Simulation summary

Within GGA-PBEsol, RbScSe2 (R-3m) is found to have a C13 of 25.42 GPa, a C33 of 83.34 GPa, a C44 of 28.19 GPa, a VRH Poisson's ratio of 0.245, a longitudinal wave velocity of the polycrystalline aggregate of 4.183 km/s and a S-wave velocity of the polycrystalline material of 2.429 km/s.
CuHf2Ru (P4/mmm) was studied in GGA-PBEsol, where its C13 equals 128.3 GPa, its C33 equals 222.6 GPa, its C44 equals 67.21 GPa, its Drude plasma energy ħω_p averaged over directions equals 4.477 eV, its intraband plasma frequency ω_p (E ∥ ab) equals 4.558 eV and its Drude plasma energy ħω_p along the c axis equals 4.309 eV.
Within GGA-PBEsol, GePt2SnZr2 (R3m) is found to have a C13 of 101.1 GPa, a C33 of 256.3 GPa, a C44 of 60.70 GPa, a VRH Poisson's ratio of 0.310, a longitudinal wave velocity of the polycrystalline aggregate of 4.798 km/s and a S-wave velocity of the polycrystalline material of 2.515 km/s.
Within LDA, Pb6STe5 (P-3m1) is found to have a C13 of 38.78 GPa, a C33 of 74.00 GPa, a C44 of 51.19 GPa, a VRH Poisson's ratio of 0.244, a longitudinal wave velocity of the polycrystalline aggregate of 3.284 km/s and a S-wave velocity of the polycrystalline material of 1.911 km/s.
CoNi2Y3 (P4/mmm) was studied in GGA-PBEsol, where its C13 equals 66.04 GPa, its C33 equals 153.1 GPa, its C44 equals 36.25 GPa, its maximum local spin moment equals 0.647 Bohr magnetons, its VRH Poisson's ratio equals 0.317 and its longitudinal wave velocity of the polycrystalline aggregate equals 4.675 km/s.
Sc2O2Se (P-3m1) was studied in r²SCAN, where its C13 equals 89.13 GPa, its C33 equals 243.4 GPa, its C44 equals 90.71 GPa, its VRH Poisson's ratio equals 0.266, its longitudinal wave velocity of the polycrystalline aggregate equals 7.186 km/s and its S-wave velocity of the polycrystalline material equals 4.060 km/s.
Au2MgTa (P4/mmm) was studied in GGA-PBEsol, where its C13 equals 121.5 GPa, its C33 equals 164.6 GPa, its C44 equals 86.67 GPa, its Drude plasma energy ħω_p averaged over directions equals 6.831 eV, its intraband plasma frequency ω_p (E ∥ ab) equals 7.466 eV and its Drude plasma energy ħω_p along the c axis equals 5.340 eV.
AlInIr2 (P4/mmm) was studied in HSE, where its C13 equals 175.8 GPa, its C33 equals 297.2 GPa, its C44 equals 104.5 GPa, its VRH Poisson's ratio equals 0.306, its longitudinal wave velocity of the polycrystalline aggregate equals 4.935 km/s and its S-wave velocity of the polycrystalline material equals 2.609 km/s.
Sc2AsS (R-3m) was studied in GGA-PBEsol, where its C13 equals 68.02 GPa, its C33 equals 160.5 GPa, its C44 equals 83.76 GPa, its Drude plasma energy ħω_p averaged over directions equals 4.956 eV, its intraband plasma frequency ω_p (E ∥ ab) equals 4.862 eV and its Drude plasma energy ħω_p along the c axis equals 5.139 eV.
IrNaTe2 (P-3m1) was studied in SG4, where its C13 equals 32.07 GPa, its C33 equals 46.93 GPa, its C44 equals 22.02 GPa, its VRH Poisson's ratio equals 0.268, its longitudinal wave velocity of the polycrystalline aggregate equals 3.316 km/s and its S-wave velocity of the polycrystalline material equals 1.867 km/s.
AgCuAl2Te4 (I-42m) was studied in LDA, where its C13 equals 49.62 GPa, its C33 equals 78.29 GPa, its C44 equals 29.87 GPa, its VRH Poisson's ratio equals 0.334, its longitudinal wave velocity of the polycrystalline aggregate equals 3.998 km/s and its S-wave velocity of the polycrystalline material equals 1.997 km/s.
Within WC, PtTa (P4/mmm) is found to have a C13 of 200.7 GPa, a C33 of 469.0 GPa, a C44 of 164.5 GPa, a VRH Poisson's ratio of 0.305, a longitudinal wave velocity of the polycrystalline aggregate of 4.773 km/s and a S-wave velocity of the polycrystalline material of 2.528 km/s.
AlGaN3Y (P63mc) was studied in GGA-PBEsol, where its C13 equals 102.1 GPa, its C33 equals 282.5 GPa, its C44 equals 12.70 GPa and its VRH Poisson's ratio equals 0.385.
Within GGA-PBEsol, Sr4Se3Te (I4/mmm) is found to have a C13 of 13.53 GPa, a C33 of 101.5 GPa, a C44 of 19.39 GPa, a VRH Poisson's ratio of 0.238, a longitudinal wave velocity of the polycrystalline aggregate of 4.066 km/s and a S-wave velocity of the polycrystalline material of 2.384 km/s.
Ag2ScZn (P4mm) was studied in GGA-PBEsol, where its C13 equals 88.89 GPa, its C33 equals 123.7 GPa, its C44 equals 54.78 GPa, its Drude plasma energy ħω_p averaged over directions equals 4.600 eV, its intraband plasma frequency ω_p (E ∥ ab) equals 4.614 eV and its Drude plasma energy ħω_p along the c axis equals 4.570 eV.
Within GGA-PBEsol, I6K2TlY (R3) is found to have a C13 of 10.45 GPa, a C33 of 12.10 GPa, a C44 of 5.49 GPa, a VRH Poisson's ratio of 0.371, a longitudinal wave velocity of the polycrystalline aggregate of 2.037 km/s and a S-wave velocity of the polycrystalline material of 0.923 km/s.
AsClSe (P3m1) was studied in rVV10, where its C13 equals 17.34 GPa, its C33 equals 39.64 GPa, its C44 equals 13.62 GPa and its VRH Poisson's ratio equals 0.264.
Within GGA-PBEsol, Ba2I2MgS2 (I4/mmm) is found to have a C13 of 17.94 GPa, a C33 of 54.46 GPa, a C44 of 13.82 GPa, a VRH Poisson's ratio of 0.266, a longitudinal wave velocity of the polycrystalline aggregate of 3.621 km/s and a S-wave velocity of the polycrystalline material of 2.046 km/s.
Y3NiLi2Al3 (P-62m) was studied in GGA-PBEsol, where its C13 equals 42.84 GPa, its C33 equals 107.9 GPa, its C44 equals 39.89 GPa, its maximum local spin moment equals 0.038 Bohr magnetons, its VRH Poisson's ratio equals 0.265 and its longitudinal wave velocity of the polycrystalline aggregate equals 5.056 km/s.
Within HSE, Ni2RuTi (P4/mmm) is found to have a C13 of 180.1 GPa, a C33 of 320.6 GPa, a C44 of 152.9 GPa, a VRH Poisson's ratio of 0.309, a longitudinal wave velocity of the polycrystalline aggregate of 6.362 km/s and a S-wave velocity of the polycrystalline material of 3.341 km/s.
CdZn5S5Se (P3m1) was studied in GGA-PBEsol, where its C13 equals 45.04 GPa, its C33 equals 135.6 GPa, its C44 equals 24.58 GPa, its VRH Poisson's ratio equals 0.321, its longitudinal wave velocity of the polycrystalline aggregate equals 4.936 km/s and its S-wave velocity of the polycrystalline material equals 2.534 km/s.
Li2RaSe4Si (I-42m) was studied in GGA-PBEsol, where its C13 equals 24.90 GPa, its C33 equals 48.34 GPa, its C44 equals 16.02 GPa, its VRH Poisson's ratio equals 0.294, its longitudinal wave velocity of the polycrystalline aggregate equals 3.558 km/s and its S-wave velocity of the polycrystalline material equals 1.922 km/s.
Ti2NSb (R3m) was studied in GGA-PBEsol, where its C13 equals 99.72 GPa, its C33 equals 257.5 GPa, its C44 equals 97.30 GPa, its Drude plasma energy ħω_p averaged over directions equals 4.941 eV, its intraband plasma frequency ω_p (E ∥ ab) equals 5.244 eV and its Drude plasma energy ħω_p along the c axis equals 4.272 eV.
Within GGA-PBEsol, CuLiSc2Te4 (I-42m) is found to have a C13 of 32.73 GPa, a C33 of 44.35 GPa, a C44 of 6.66 GPa, a VRH Poisson's ratio of 0.421, a longitudinal wave velocity of the polycrystalline aggregate of 3.134 km/s and a S-wave velocity of the polycrystalline material of 1.156 km/s.
MgO3Si (R32) was studied in LDA, where its C13 equals 115.2 GPa, its C33 equals 480.7 GPa, its C44 equals 137.8 GPa, its VRH Poisson's ratio equals 0.250, its longitudinal wave velocity of the polycrystalline aggregate equals 10.22 km/s and its S-wave velocity of the polycrystalline material equals 5.900 km/s. When MgO3Si (Pbca) is measured, the Poisson's ratio is 0.215 (295 K, Voigt-Reuss-Hill average of measured elastic constants). When MgO3Si (perovskite, Pnma) is measured, the longitudinal speed of sound is 10.94 km/s (298 K) and the transverse speed of sound is 6.53 km/s (298 K).
NaLaTe2 (P-3m1) was studied in GGA-PBEsol, where its C13 equals 13.08 GPa, its C33 equals 45.86 GPa, its C44 equals 13.24 GPa, its VRH Poisson's ratio equals 0.266, its longitudinal wave velocity of the polycrystalline aggregate equals 3.064 km/s and its S-wave velocity of the polycrystalline material equals 1.730 km/s.
Within HSE06+D3(BJ), Bi2S2Se (R-3m) is found to have a C13 of 25.58 GPa, a C33 of 49.14 GPa, a C44 of 28.61 GPa and a VRH Poisson's ratio of 0.245.
Within GGA-PBEsol, CsRb3Te2 (P-4m2) is found to have a C13 of 8.41 GPa, a C33 of 20.11 GPa, a C44 of 4.66 GPa, a VRH Poisson's ratio of 0.317, a longitudinal wave velocity of the polycrystalline aggregate of 2.359 km/s and a S-wave velocity of the polycrystalline material of 1.221 km/s.
CuYZr2 (P4mm) was studied in GGA-PBEsol, where its C13 equals 64.18 GPa, its C33 equals 111.8 GPa, its C44 equals 51.52 GPa, its Drude plasma energy ħω_p averaged over directions equals 3.430 eV, its intraband plasma frequency ω_p (E ∥ ab) equals 3.711 eV and its direction-averaged resistivity scaling figure of merit (ρ_0λ) equals 12.87 10⁻¹⁶ Ω m².
Within HSE, LiN2Ta (I-42d) is found to have a C13 of 72.35 GPa, a C33 of 158.4 GPa, a C44 of 64.03 GPa, a VRH Poisson's ratio of 0.257, a longitudinal wave velocity of the polycrystalline aggregate of 4.567 km/s and a S-wave velocity of the polycrystalline material of 2.613 km/s.
Within GGA-PBEsol, Cd4CsP3 (P4/mmm) is found to have a C13 of 16.39 GPa, a C33 of 43.79 GPa, a C44 of 11.48 GPa, a VRH Poisson's ratio of 0.273, a longitudinal wave velocity of the polycrystalline aggregate of 3.214 km/s and a S-wave velocity of the polycrystalline material of 1.796 km/s.
AsBeK (P-6m2) was studied in GGA-PBEsol, where its C13 equals 6.94 GPa, its C33 equals 66.98 GPa, its C44 equals 18.29 GPa, its VRH Poisson's ratio equals 0.199, its longitudinal wave velocity of the polycrystalline aggregate equals 5.239 km/s and its S-wave velocity of the polycrystalline material equals 3.212 km/s.